Formula; Symmetry; System; Functional; Result; measured
glaserite-type K3O8ScV2; -; -; DFT-PBE; cell volume per atom 16 Å³ per atom; volume = 15.36 Å³/atom (293 K, diffraction)
pseudo-orthorhombic Al2CaO8Si2; -; -; DD-r²SCANH; DD-r2SCANH minimum direct gap minus fundamental gap 0.03 eV; -
CuFeO5V; P-1, no. 2; -; DFT-r2SCAN; ΔEf -1.8 eV per atom; -
F2Hf2O4Sr; Pbcn, no. 60; -; r²SCAN+rVV10; "ρ 8.03 g cm⁻³; energy relative to the most stable decomposition products 85 meV atom⁻¹; E_coh 7.08 eV per atom"; -
GeTc2V; Fm-3m, no. 225; -; DFT-r2SCAN; total magnetic moment per atom 0.0 μ_B/atom; -
rocksalt AsSn; Fm-3m, no. 225; -; DFT-r2SCAN; total magnetic moment per atom 0.0 μ_B/atom; -
Mg2N3P; Cmc21, no. 36; -; DFT-PBE; computed Eg (direct) 4.37 eV; -
BiCl6Cs; F-43m, no. 216; -; HSEsol; "computed Eg (direct) 1.87 eV; ρ 3.22 g cm⁻³; energy relative to the most stable decomposition products 93 meV atom⁻¹"; -
Rb2BaOsO6; Fm-3m; -; DFT-r2SCAN; cell volume per atom 18 Å³ per atom; -
γ′-Fe3NPd; -; double counting: fixed, kelvin: 600; PBEsol+DMFT at 600 K with a fixed double counting, paramagnetic; "DMFT-calculated electronic gap of the paramagnet 0.0 eV; correlation-induced mass enhancement calculated with DMFT 4.7; γ_DMFT per f.u. 120.6 mJ/(mol K²); largest screened local moment along one axis from paramagnetic DMFT 2.1 Bohr magnetons; largest instantaneous local magnetic moment along one axis from DMFT 2.55 Bohr magnetons"; -
Mg2O7Si2Sr; Cmcm, no. 63; -; DFT-HSE06; "computed Eg (direct) 6.21 eV; ρ 3.13 g cm⁻³; energy relative to the most stable decomposition products 15 meV atom⁻¹"; -
Be14C5N3; R-3m, no. 166; -; DFT-r2SCAN; total magnetic moment per atom 0.0 μ_B/atom; -
Be2MoN4Zn; I-4, no. 82; -; DD-r²SCANH with spin-orbit coupling; DD-r2SCANH minimum direct gap minus fundamental gap 0.00 eV; -
(C3H3N3)2(I2); P-1; -; DFT-r2SCAN; "ρ 2.17 g cm⁻³; energy relative to the most stable decomposition products 412 meV atom⁻¹; E_coh 4.36 eV per atom"; -
InRbSn2Te6; P1, no. 1; -; r²SCAN+rVV10; "ρ 5.16 g cm⁻³; energy relative to the most stable decomposition products 28 meV atom⁻¹; E_coh 2.99 eV per atom"; -
Cs2Nb2S9Zn3; P1, no. 1; -; DFT-r2SCAN; cell volume per atom 29 Å³ per atom; -